Simulation summary

Crystal	Symmetry	System	Functional	Remark	Bulk modulus B_0 [GPa]	measured
magnesium tin nitride (MgSnN₂)	P3m1, no. 156	-	PET-MAD-S 1.6 (machine-learned potential)	-	126	-
HfZr₅N₆	C2/m, no. 12	-	PET-MAD-S 1.6 (machine-learned potential)	-	209	-
In₄Al₃P₇	R3m, no. 160	-	GFN1-xTB (tight binding)	-	69	-
cubic perovskite PbSnO3	Pm-3m	-	rVV10	-	150	-
MgTiInC	P6̄m2, no. 187	-	SevenNet-l3i5 (machine-learned potential)	-	70	-
tungsten mononitride (WN)	P6₃mc, no. 186	-	SevenNet-0 (machine-learned potential)	-	293	WN (P-6m2): bulk modulus 383 GPa
ordered SnSe₀.₇₅S₀.₂₅	Pm3̄m, no. 221	in the unit cell of Pb₄Se₃S	optB88-vdW	-	40	-
ordered Nb₀.₅Ta₀.₅Mo	Fm3̄m, no. 225	-	PET-OMat-S (machine-learned potential)	-	217	-
Fe₂MnPt₃Ni₂	Cmmm, no. 65	-	SevenNet-0 (machine-learned potential)	-	74	-
aluminum antimonide (AlSb)	-	-	DFT (PBE)	-	49	bulk modulus 58.2 GPa (zincblende)
Hg5S4Se	R3m	-	PET-MAD-S 1.6 (machine-learned potential)	-	52	-
CuAu-I ordered In₀.₅Ga₀.₅As	-	-	DFT (PBE)	-	53	-
simple cubic Bi	Pm-3m	-	TPSS	-	50	Bi (R-3m): bulk modulus 31.3 GPa (293 K)
Zn4GeSiO8	I-4	-	rigid-ion Morse (force field)	-	137	-
NaZnAs	P4/nmm, no. 129	-	DFT (PBEsol)	-	42	-
InGaAlN₃	P3m1, no. 156	-	DFT (LDA)	-	176	-
CoPdPt2Ni4	Pmmm	-	SevenNet-l3i5 (machine-learned potential)	-	222	-
1T-PtSe2	P-3m1	-	PBE+D3(BJ)	-	71	-
brookite (titania)	-	-	MACE-MPA-0 (machine-learned potential)	-	184	TiO2 (phase not stated): bulk modulus 214 GPa (adiabatic)
Cd₅ZnS₃Se₃	P3m1, no. 156	-	MACE-MPA-0 (machine-learned potential)	-	47	-
iron (Fe)	Fm3̄m, no. 225	-	PW91	doubtful	296	Fe (Im-3m): bulk modulus 172 GPa (polycrystal, 298 K)
beta-magnesium arsenide	-	-	PET-OMat-S+D3(BJ) (machine-learned potential)	-	59	-
SnSi3	P3m1	-	DFT (PBEsol)	-	74	-
ordered Cd₀.₅Zn₀.₅Se	R3m, no. 160	-	Stillinger-Weber (force field)	-	60	-